First-principles data

2H-CuAlO2 (No. 194), +1% biaxial strain in the (10-10) plane
functional: SevenNet-0 (machine-learned potential)
mean atomic volume: 10 Å3/atom
experimental value: unstrained CuAlO2 (P63/mmc): volume 9.99 Å³/atom (diffraction)

CrPt6Al (P4/mmm)
functional: r2SCAN
electronic DOS in a window of about ±0.2 eV centered on the Fermi energy: 1.005 states/eV per atom
spin polarisation near the Fermi level: 39.49 %
largest atomic spin magnetic moment: 3.298 Bohr magnetons

rhombohedral PbGe11Si2 (No. 160)
functional: r2SCAN
formation energy: 0.1 eV per atom

orthorhombic PtAg3Cu4 (No. 25), +1.5% biaxial strain in the (010) plane
functional: LDA
electronic DOS in a window of about ±0.2 eV centered on the Fermi energy: 0.249 states/eV per atom

tetragonal HfAuSi2 (No. 129)
functional: HISS
remark: without LO-TO splitting
highest-frequency Γ mode without LO–TO splitting: 310 cm⁻¹

monoclinic CdZnSnO4 (No. 10)
functional: r2SCAN
mean atomic volume: 12 Å3/atom

orthorhombic Sr3NiN3 (No. 63)
functional: MACE-MPA-0 (machine-learned potential)
GH: 28.96 GPa
VRH-averaged elastic modulus E: 74.83 GPa
ν_VRH: 0.292
polycrystalline longitudinal sound velocity: 4.521 km/s
isotropic aggregate VS: 2.450 km/s
Debye temperature (elastic): 311.3 K

Ca2LaPO6 (P21/c)
functional: HSE06
calculated Eg (direct): 5.668 eV

Sr4ZnO5 (I4/m)
functional: rigid-ion Morse (force field)
softest optical mode frequency at q = 0 (negative if unstable): -183.6 cm⁻¹

tetragonal KNa2VSe4 (No. 121)
functional: PET-OMat-S+D3(BJ) (machine-learned potential)
remark: without LO-TO splitting
highest-frequency Γ mode without LO–TO splitting: 362 cm⁻¹

orthorhombic Ta3Ti2W3 (No. 71)
functional: vdW-DF-cx
electronic DOS in a window of about ±0.2 eV centered on the Fermi energy: 1.085 states/eV per atom

C54 TiGe2 (Fddd), +3% uniaxial strain along [100]
functional: HISS+SOC
mean atomic volume: 16 Å3/atom
experimental value: unstrained TiGe2 (Fddd): volume 15.97 Å³/atom (diffraction)

rhombohedral Cs4Cu4Tl4BiSb3 (No. 160)
functional: PET-OMat-S (machine-learned potential)
formation energy: -0.2 eV per atom

cubic SiC2N4 (No. 224), +3% biaxial strain in the (001) plane
functional: HSE06
calculated bandgap: 5.6 eV

monoclinic C14H24N2NiO15P4 (No. 15), at 1 GPa
functional: LDA
total magnetic moment per atom: 0.0 μB/atom

C14H4S12 (P-1)
functional: r2SCAN+D3(BJ)
mean atomic volume: 15 Å3/atom
experimental value: volume 15.67 Å³/atom (292 K, diffraction)

La5Cu4Al (P4/mmm)
functional: r2SCAN
remark: doubtful
electronic DOS in a window of about ±0.2 eV centered on the Fermi energy: 0.677 states/eV per atom

orthorhombic Co2NiAgAl4 (No. 25), on the lattice of Co2NiCuAl4
functional: optB88-vdW
electronic DOS in a window of about ±0.2 eV centered on the Fermi energy: 0.427 states/eV per atom

tetragonal C4H12Cl2CoN20 (No. 104), at 16 GPa
functional: HSE06
mean atomic volume: 8 Å3/atom
experimental value: C4H12Cl2CoN20 (P4nc) at ambient pressure: volume 10.23 Å³/atom (153 K, diffraction)

tetragonal CaTiO3 perovskite
functional: MS2
calculated bandgap: 2.7 eV
experimental value: CaTiO3 (perovskite, Pnma): band gap 3.5 eV (approximate)

tetragonal MnFeHfSn2 (No. 119)
functional: r2SCAN
elastic stiffness coefficient c13: 82.02 GPa
elastic stiffness coefficient c33: 140.8 GPa
elastic stiffness coefficient c44: 41.51 GPa
largest atomic spin magnetic moment: 3.667 Bohr magnetons
orbital magnetic moment of the most magnetic element: 0.014 Bohr magnetons
ν_VRH: 0.382

tetragonal PdPtSi2 (No. 99), -0.5% uniaxial strain along [100]
functional: SOGGA
calculated bandgap: 0.0 eV

monoclinic In3Al2PSb4 (No. 5), -1.5% biaxial strain in the (001) plane
functional: r2SCAN
mean atomic volume: 30 Å3/atom

orthorhombic Si4Ge3Sn (No. 25), +4.5% biaxial strain in the (010) plane
functional: GFN1-xTB (tight binding)
softest optical mode frequency at q = 0 (negative if unstable): 53.92 cm⁻¹